Within GGA-PBEsol, a neutral Ga vacancy in stannite CuZn2GaSe4 [I-42m] (32-atom cell) is found to have an average nearest-neighbor outward relaxation at the defect site of -0.153 Å and a displacement d_max of the most displaced host atom of 0.155 Å. WMo6 [C2/m, No. 12] was studied in GGA-PBE, where its closest atom–atom distance equals 2.737 Å. The (001) surface of CaCl2-type CaBr2 [Pnnm] (10.8 Å film) was studied in GGA-PBEsol, where its surface energy γ equals 0.4 J/m^2. A neutral F-site vacancy (2-fold site) in Y3SiF5 [P-62m, No. 189] (vs. pure elements, 27 atoms/cell) was studied in GGA-PBEsol, where its E_f equals 5.7 eV. SnCdSe2 [P4/mmm, No. 123] was studied in GGA-PBEsol, where its DOS within ~0.4 eV of EF equals 0.193 states/eV per atom. A two-dimensional structure of GaSbSe2Te [R3m, No. 160] (3 layers thick) was studied in PBE+D3, where its calculated band gap equals 0.0 eV. Au2Mg [I4/mmm, No. 139] was studied in AM05, where its DOS within ~0.4 eV of EF equals 0.307 states/eV per atom. Sr2TiNbO6 [I4/m] was studied in r²SCAN (remark: doubtful: it includes the strain energy of another functional's geometry), where its E_form equals -3.3 eV atom⁻¹. Within r²SCAN, the (11-20) surface of TaWN2 [P-6m2] (8.7 Å film) is found to have a vacuum work function of 4.6 eV. Within LDA, the (110) surface of fluorite-type SrCl2 [Fm-3m] (22.0 Å film) is found to have an IP of 6.4 eV. Within r²SCAN, a neutral W antisite on the Ta site (next to 4 Mo, 6 Ta and 4 W) in Ta3WMo2 [Amm2, No. 38] (24 atoms/cell) is found to have a displacement d_max of the most displaced host atom of 0.030 Å. GeSi3 [C2/m] was studied in r²SCAN, where its cell parameter a equals 12.88 Å, its lattice parameter b equals 3.885 Å, its length of lattice vector c equals 6.723 Å, its calculated density equals 3.146 g cm⁻³, its nearest-neighbor distance averaged over all atoms equals 2.362 Å and its angle β between the conventional lattice vectors a and c equals 100.0 °. Within GGA-PBEsol, the (100) surface of CoCu4 [C2/m] (11.0 Å film) is found to have a vacuum work function of 4.8 eV. Within GGA-PBEsol, YScGaN3 [P3m1, No. 156] is found to have a calculated width of the largest electronic gap close to EF of 0.718 eV and a calculated highest occupied to lowest unoccupied eigenvalue gap of 0.718 eV. Mg2Cd2ZnHg3Te8 [Cm, No. 8] was studied in GGA-PBEsol, where its calculated band gap equals 0.6 eV. ordered SrSe0.75S0.25 [Pm-3m, No. 221] was studied in r²SCAN, where its E_form equals -2.4 eV atom⁻¹. Within GGA-PBE, neutral H in an interstitial position in ordered W0.75Mo0.25S2 [P-6m2, No. 187] (vs. pure elements, 48 atoms/cell) (remark: doubtful: it includes the strain energy of another functional's geometry) is found to have an E_f of 1.8 eV. gallium(III) sulfide (Ga2S3) [Imm2, No. 44] was studied in LDA, where its volume per atom equals 21 Å³/atom. When Ga2S3 (Cc) is measured, the volume is 21.34 Å³/atom (294 K, diffraction). Within LDA, Hf2SnGeO8 [Immm] is found to have a bulk modulus of 231 GPa. Within GGA-PBE, cobalt (Co) [Fm-3m, No. 225] is found to have a volume per atom of 11 Å³/atom. In experiments on it, the volume is 11.13 Å³/atom (291 K, diffraction). A two-dimensional structure of ordered W0.5Mo0.5Te2 [Pmn21, No. 31] (4 layers thick) was studied in PBE+D3(BJ), where its DOS within ~0.2 eV of EF equals 0.257 states/eV per atom. Within MACE-MPA-0+D3(BJ) (machine-learned potential), a (100) slab of aluminum tantalate (AlTaO4) [C2/m, No. 12] (d_slab = 17.4 Å) is found to have a surface energy γ of 1.6 J/m^2. Within PBE+D3(BJ), Bi2Sb4Se3Te6 [C2/m, No. 12] is found to have an E_form of -0.2 eV atom⁻¹. Within GGA-PBE, the (110) surface of fluorite-type LuH2 [Fm-3m] (3.5 Å film) is found to have a surface energy γ of 1.2 J/m^2.